DFT results

According to DFT-r2SCAN, Ba2TbNbO6 [I4/m] has a static dielectric constant of 44.3. Experiment gives Ba(Tb0.5Nb0.5)O3 (alloy, perovskite) a static permittivity of 39 (ceramic, at microwave frequencies).

At the HISS level, hexagonal LaBr3 [P63/m] (on the r2SCAN+rVV10 structure) shows a theoretical band gap of 5.10 eV. Measurements on LaBr3 (P63/m) find a band gap of 5.9 eV.

According to r2SCANh, Cu6Sn5 [C2/c] has a bulk modulus of 95 GPa. Experimentally, it has a bulk modulus of 84.4 GPa (ultrasonic pulse-echo).

According to LAK, α-Sr3P2O8 has a lattice constant a of 5.414 Å and a lattice constant c of 19.932 Å. As measured, Sr3P2O8 (R-3m) has a = 5.378, c = 19.754 Å (diffraction).

According to optB88-vdW, Ba4Ge3S9Cl2 [P63] has a lattice constant a of 9.835 Å and a lattice constant c of 12.079 Å. As measured, it has a = 9.82, c = 12.054 Å (hexagonal).

At the RPBE level, wurtzite CdSe [P63mc] shows a bulk modulus of 39 GPa. As measured, it has a bulk modulus of 54 GPa (polycrystal, 298 K).

According to HISS, monoclinic GaTlSe2 [C2/c] (at the r2SCAN+rVV10 geometry) has a theoretical least direct gap of 2.08 eV.

At the r2SCAN with independent particles and G0W0's gap level, Mg2Si [Fm-3m] (r2SCAN-optimized structure) shows an electronic permittivity of 12.7. When it is measured, the electronic permittivity is 13.3.